{"formula": "EuRhAs", "sg": "Pnma", "xc": "r²SCAN", "formation energy per atom [eV/atom]": -0.99}
{"formula": "SrPbFe2O6", "sg": "Fm-3m", "xc": "r2SCAN+rVV10", "total magnetic moment per atom [μB/atom]": 0.79}
{"formula": "Sn3Ge2Br8", "sg": "R-3m", "xc": "HSE", "calculated smallest direct gap [eV]": 0.42}
{"formula": "Mn4FeSb5", "sg": "Cmcm", "xc": "GGA-PBE", "calculated band gap [eV]": 0.00}
{"formula": "NiAs-type VP", "xc": "r²SCAN", "formation energy per atom [eV/atom]": -0.92, "measured": "formation enthalpy = -255.2 kJ/mol (298 K)"}
{"formula": "LiEuSb", "sg": "P6_3/mmc", "xc": "r2SCAN+rVV10", "shear modulus G [GPa]": 33.5, "modulus of elasticity in tension [GPa]": 78}
{"formula": "Ag3Ni2F7", "sg": "C2/m", "xc": "r2SCAN+U", "remark": "the magnetic order is undecided", "largest atomic magnetic moment [μ_B]": 1.73, "volume magnetization μ_0M [T]": 0.30, "energy by which FM order is favored over the best competing order [meV per magnetic atom]": 0.0}
{"formula": "NaLiMn3S4", "sg": "P-42m", "xc": "r²SCAN", "total magnetic moment per atom [μB/atom]": 0.00}
{"formula": "MnRh2Se4", "sg": "C2/m", "xc": "r2SCAN+rVV10", "formation energy per atom [eV/atom]": -0.61}
{"formula": "TlSbSe2", "sg": "R3m", "xc": "r²SCAN", "atomic volume [Å3/atom]": 29.2, "measured": "TlSbSe2 (Cmmm): volume = 28.21 Å³/atom (diffraction)"}
{"formula": "Sc2NbB6", "sg": "P6/mmm", "xc": "r²SCAN", "bulk elastic modulus [GPa]": 231}
{"formula": "MnFe3N4", "sg": "I-42m", "xc": "r²SCAN", "largest atomic magnetic moment [μ_B]": 3.15, "volume magnetization μ_0M [T]": 0.11, "magnitude of the spin polarisation of the Fermi-level density of states [%]": 63, "energy by which FM order is favored over the best competing order [meV per magnetic atom]": -231}
{"formula": "Sb2SeS2", "sg": "P21", "xc": "r2SCAN+rVV10", "atomic volume [Å3/atom]": 28.2}
{"formula": "CaFeVO5", "sg": "C2/c", "xc": "r²SCAN", "density [g/cc]": 3.85, "energy relative to the most stable decomposition products [meV per atom]": 30, "cohesive energy of the solid [eV/atom]": 5.77}
{"formula": "K4CaU3O12", "sg": "Im-3m", "xc": "r²SCAN", "bulk elastic modulus [GPa]": 106}
{"formula": "Li3CuO2", "sg": "Ibam", "xc": "PBEsol, quasi-harmonic to first order", "direction-averaged linear CTE at 300 K from PBEsol [ppm/K]": 20.1, "PBEsol Grüneisen parameter γ at 300 K": 1.40, "PBEsol temperature derivative of pressure at constant volume at 300 K [MPa/K]": 4.85}
{"formula": "Ra2BaI6", "sg": "I4/mmm", "xc": "r²SCAN", "ion-clamped dielectric constant (r²SCAN)": 3.51}
{"formula": "LiSc2Pd", "sg": "Fm-3m", "xc": "GGA-PBE", "total magnetic moment per atom [μB/atom]": 0.00}
{"formula": "NaCu2O3", "sg": "Cmmm", "xc": "GGA-PBE", "atomic volume [Å3/atom]": 12.7}
{"formula": "MnV3O6", "sg": "P1", "case": "start: HSE06", "xc": "DFT (HSE06)", "bandgap of the HSE06 calculation used as input to G0W0 [eV]": 1.86}
{"formula": "WOsSi", "sg": "F-43m", "xc": "r2SCAN+rVV10", "formation energy per atom [eV/atom]": -0.15}
{"formula": "Li7Si2O6(AsO4)", "sg": "Cm", "xc": "r²SCAN", "atomic volume [Å3/atom]": 9.9}
{"formula": "LiBaYAs2", "sg": "I-4m2", "xc": "HSEsol", "atomic volume [Å3/atom]": 26.8}
{"formula": "CsZnSb", "sg": "P63/mmc", "case": "start: HSE06", "xc": "G₀W₀@HSE06", "lowest direct QP gap from one-shot GW starting from HSE06 [eV]": 1.38, "minimum direct gap minus fundamental gap (G0W0 on HSE06) [eV]": 0.00}
{"formula": "NiO(OH)", "sg": "Cm", "xc": "r2SCAN+U", "density [g/cc]": 4.64, "energy relative to the most stable decomposition products [meV per atom]": 44, "measured": "NiO(OH) (β): density = 4.68 g/cm³"}
{"formula": "MnPtBe2", "sg": "F-43m", "xc": "r²SCAN", "density [g/cc]": 9.46, "energy relative to the most stable decomposition products [meV per atom]": 263, "cohesive energy of the solid [eV/atom]": 4.43, "total DOS at the Fermi energy [per eV per atom]": 0.40}
{"formula": "Fe2Ni6N", "sg": "Fm-3m", "xc": "GGA-PBEsol", "atomic volume [Å3/atom]": 10.3}
{"formula": "Na2TiIrO6", "sg": "P2_1/c", "xc": "r2SCAN+U", "largest atomic magnetic moment [μ_B]": 0.90, "volume magnetization μ_0M [T]": 0.00, "magnitude of the spin polarisation of the Fermi-level density of states [%]": 0.0, "energy by which FM order is favored over the best competing order [meV per magnetic atom]": -135.3}
{"formula": "BaGa2SnTe6", "sg": "P1", "xc": "r2SCAN+rVV10", "atomic volume [Å3/atom]": 34.9}
{"formula": "Gd2SnS5", "sg": "Pbam", "case": "U: 5, valence: 3", "xc": "r2SCAN+U, with Gd³⁺ and U = 5 eV", "energy position of the topmost occupied 4f state from r²SCAN+U [eV]": -7.6, "position of the lowest unoccupied 4f level (r2SCAN+U) [eV]": 4.2}
{"formula": "MgV2Mo", "sg": "Fm-3m", "xc": "r²SCAN", "largest atomic magnetic moment [μ_B]": 2.01, "volume magnetization μ_0M [T]": 0.00, "magnitude of the spin polarisation of the Fermi-level density of states [%]": 0.0}
{"formula": "BaFeO3", "sg": "P6_3mc", "xc": "r²SCAN", "largest atomic magnetic moment [μ_B]": 3.59, "volume magnetization μ_0M [T]": 0.00, "energy by which FM order is favored over the best competing order [meV per magnetic atom]": -42.3, "measured": "BaFeO3 (cubic perovskite, Pm-3m): saturation moment per atom = 0.7 μB (powder, in a saturating field, magnetisation)"}